Crystal	Symmetry	System	Method	Remark	Result	measured
Zn4Ni2ScY5	C2/m	-	DFT (PBEsol)	-	mean atomic volume 20 Å3/atom	-
PdRb2H6	Fm-3m	-0.5% equibiaxial strain in (001)	LDA+SOC	-	theoretical minimum direct band gap 3.125 eV	-
H4Hg2P2BrCl	Pmm2	-	r2SCAN+D3(BJ)	-	mean atomic volume 20 Å3/atom	-
Ta4BC	P4/mbm	-	r2SCAN meta-GGA	-	density of states within about 0.4 eV of the Fermi energy 0.430 states/eV per atom; VRH shear modulus G 172.5 GPa; VRH Young's modulus 426.1 GPa; c11 545.3 GPa; c12 111.1 GPa; c13 162.4 GPa	-
CdIn4P4S	R3m	-	PBEsol+D3	-	harmonic average of the effective mass of holes over crystal directions 0.152 m_0	-
ZnMgSrF6	P312	-	DFT (PBEsol)	-	theoretical bandgap energy 5.3 eV	-
Co2Ru3	I4/mmm	-	r2SCAN meta-GGA	doubtful: it relaxed to a cell whose proportions differ from the given one's by over 8%	density of states within about 0.2 eV of the Fermi energy 0.972 states/eV per atom; DOS spin polarization near EF -21.36 %; largest single-site spin moment (m_max) 2.055 μB; local orbital moment on the most magnetic species 0.075 μB	-
Ca3PbH2	Cmcm	-	WC	-	mean atomic volume 22 Å3/atom	volume = 22.45 Å³/atom (296 K, diffraction)
Al3Sc6Cd2Mg	C2/m	-	MACE-MPA-0 (machine-learned potential)	-	E_f -0.3 eV per atom	-
NiCo3Ru	R3m	-	PET-OMat-S (machine-learned potential)	-	E_f 0.1 eV per atom	-
Ti2Ta2W2C3	C2/m	-	optB86b-vdW	doubtful	density of states within about 0.2 eV of the Fermi energy 0.329 states/eV per atom	-
SbPTe3	C2/m	-	HSE06+D3(BJ)	doubtful	theoretical minimum direct band gap 0.393 eV	-